Task: estimate the HSE result for Cu$_{2}$MgS$_{4}$Si (Pmn2$_{1}$) (biaxially strained by -1.2% in the (010) plane).
Answer: calculated direct band gap 3.182 eV
Experimentally, unstrained Cu2MgS4Si (Pmn21) has a band gap of 3.2 eV (powder, UV/Vis/NIR diffuse reflectance).

Task: estimate the GGA-PBEsol result for silver thiophosphate (Ag$_{3}$PS$_{4}$) (Pmn2$_{1}$) (+1% biaxial strain parallel to (100), zero out-of-plane strain).
Answer: calculated direct band gap 0.902 eV
Measurements on unstrained Ag3PS4 (Pmn21) find an optical gap of 2.43 eV (at room temperature, by diffuse reflectance).